Formula  Space group  System  measured  Functional  Remark  Result
cubic InI  Pm-3m, no. 221  -  -  B3LYP  -  calculated direct band gap 2.376 eV
rhombohedral TiCrC2  R-3m, no. 166  -  -  SevenNet-0 (machine-learned potential)  -  cell volume per atom 9.2 Å³ per atom
Ir5B4  P63/mmc  +2% biaxial strain in the (0001) plane  -  PBEsol  -  lattice constant a 3.579 Å; unit cell dimension c 18.04 Å; theoretical density 16.67 g/cm³; average nearest-neighbor distance 2.140 Å; shortest center-to-vertex distance in the B coordination polyhedron 2.042 Å; largest B–ligand distance in the first coordination shell 2.446 Å
B2NSb  P-6m2  on the lattice of B2NAs  -  LDA  -  density of states within about 0.2 eV of the Fermi energy 0.067 states/eV per atom
NaLiTa2O6  R32  +4.5% uniaxial strain along [1-100]  -  r2SCAN  -  orientationally averaged effective hole mass (harmonic average) 3.261 m0; elastic strain energy 16.12 meV atom⁻¹; stress along the uniaxial loading direction (positive for tension) 9.925 GPa
ScSbSTe2  R3m  -  -  LDA  -  cell volume per atom 26.1 Å³ per atom
Janus MoSSe  P3m1, no. 156  lattice fixed to that of GeSSe  MoSSe (Janus 2H-type monolayer, P3m1): highest zone-centre phonon = 444 cm⁻¹ (monolayer, 10 K, Raman)  rev-vdW-DF2  without LO-TO splitting  highest optical phonon frequency at Γ 307 cm^-1
orthorhombic Pb2ZrHfO6  Pmm2, no. 25  -  -  MACE-MPA-0 (machine-learned potential)  -  ΔE_f -2.65 eV atom⁻¹